First-principles data

Q: What does LDA give for In2AlGaP3As (space group Amm2)?
A: The formation energy is -0.33 eV per atom.

Q: What does GGA-PBE give for zinc-blende BP (remark: without LO-TO splitting)?
A: The highest zone-center phonon frequency is 800 cm⁻¹.
Measurements on BP (F-43m) find a highest zone-centre phonon of 794 cm⁻¹ (zinc blende, 300 K, Raman scattering).